Simulation summary

| formula | symmetry | system | method | remark | result | lab value |
|---|---|---|---|---|---|---|
| LiGaCl₄ (lithium tetrachlorogallate) | C2/m | nanosheet, 2-layer stack | PET-OMAD-S+D3(BJ) (machine-learned potential) | - | cleavage energy 0.29 J/m2 | - |
| NbMo₃As₄ | Pm | P(As) defect (site 1 of 4), 1 in every 16, with -1% equibiaxial strain parallel to (001) in the ordered crystal's frame | PET-MAD-S 1.6 (machine-learned potential) | - | substitution energy -0.71 eV | - |
| Hf₃Ge₂ | P4/mbm | (100) face, 10.8 Å slab | PBE | - | surface energy 2.11 J/m2 | - |
| Ga₂NP | P4̄m2 | C(N) defect, 1 of 8 replaced | MACE-MPA-0 (machine-learned potential) | - | substitution energy 1.58 eV | - |
| CuPt-ordered GaAlAs2 | R3m | (11-20) surface, 16.0 Å film | HSE06@PBE | - | calculated band gap 1.54 eV | - |
| YAlO₃ (yttrium orthoaluminate) | R3̄c | (112̄0) face, 7.9 Å slab | r²SCAN | - | electron affinity 2.09 eV | - |
| In₂GaP₃ | Imm2 | - | RPBE | - | calculated widest gap near the Fermi level 0.642 eV; calculated gap between filled and empty levels 0.642 eV | - |
| C40 tantalum disilicide | - | (0001) face, 6.6 Å slab | PBE | - | mean distance to the nearest neighbour 2.607 Å; distance between the film's outermost nuclei 4.548 Å; shortest distance between two atoms 2.557 Å | - |
| Na₄MgZnSi₂O₈ | P1 | - | r²SCAN | - | mean distance from Zn to its 4 nearest neighbours 1.961 Å | - |
| PbSi₂N₄ | I4̄2d | Al(Pb) defect, 1 of 4 replaced | PBEsol | doubtful | net spin moment of the cell 0.912 μB | - |
| α-tungsten | - | - | SCAN | - | density of states within about 0.4 eV of the Fermi level 0.431 states/eV per atom; Drude plasma energy (mean over directions) 8.078 eV; resistivity times mean free path, ρλ (mean over directions) 8.031 10⁻¹⁶ Ω m² | plasma energy 7 eV (infrared surface-wave interferometry); W (Im-3m): product of resistivity and mean free path 10.1 10⁻¹⁶ Ω m² (film, by Fuchs' model, Fuchs-Sondheimer fit of resistivity against thickness) |
| TiAu₄ | I4/m | - | r²SCAN | - | density of states within about 0.2 eV of the Fermi level 0.647 states/eV per atom | - |